Rb3Ge2Br7 (P21/c): theory against experiment

### Volume
| source | value | notes |
|---|---|---|
| r2SCAN+rVV10 | 33.63 Å³/atom | calculated |
| lab | 34.77 Å³/atom | diffraction |